Mg2V4O9 [C2/c]; HSE06; computed E_g: 1.1 eV
Zr3WN6 [Ia-3]; HSE06; computed E_g: 1.9 eV
PtGe64 [R-3m]; HSE06; computed E_g: 0.5 eV
TaBi7Si8O28 [P1]; HSE06; computed E_g: 2.4 eV
CaO2 [Pa-3]; HSE06; computed E_g: 5.7 eV
RhCs4O5 [I4]; HSE06; computed E_g: 2.0 eV
BiInSr [P4/nmm]; HSE06 with spin-orbit coupling; computed E_g: 0.0 eV
thiospinel CuIr2S4 [Fd-3m]; r2SCAN+rVV10; computed E_g: 0.0 eV; vs experiment: CuIr2S4 (triclinic charge-ordered low-temperature phase, P-1): band gap = 0.15 eV (single crystal, infrared reflectance)
Cd4TeSe3 [I-42m]; HSE06; computed E_g: 1.5 eV
InCdAgPo3 [Cm]; r2SCAN; computed E_g: 0.0 eV
Nb2ZnBa3O9 [Cmmm]; r2SCAN; computed E_g: 2.2 eV
U4K3O12 [Im-3m]; r2SCAN; computed E_g: 0.0 eV
laihunite (Fe3Si2O8); r2SCANh; computed E_g: 1.0 eV
Al2Ba3P4 [Pnma]; HSE06; computed E_g: 2.0 eV
Zn2TaN3 [Cmc21]; DD-r2SCANH with spin-orbit coupling; computed E_g: 3.7 eV; vs experiment: Zn2TaN3 (alloy, P63mc): band gap = 2.4 eV (film, UV-Vis absorption)
In2Y4O [I4/mmm]; HSE06; computed E_g: 0.0 eV
Ga2MgH8 [P-3m1]; HSE06; computed E_g: 4.9 eV
AlAu4 [P213]; r2SCAN; computed E_g: 0.0 eV; vs experiment: band gap = 0 eV (a metal, no gap)
Ga2SbP [I-42d]; G0W0 with spin-orbit coupling; computed E_g: 1.5 eV
Sr5Ge2N6 [P212121]; G0W0 with spin-orbit coupling; computed E_g: 3.0 eV
LaGeBO5 [P31]; DD-RSH-CAM with spin-orbit coupling; computed E_g: 7.9 eV
PtSnTe [P213]; HSE06; computed E_g: 0.3 eV
Mg7Ag16TeO32 [I-4]; PBEsol; computed E_g: 0.0 eV
Zn7CdSe8 [F-43m]; DD-RSH-CAM with spin-orbit coupling; computed E_g: 2.7 eV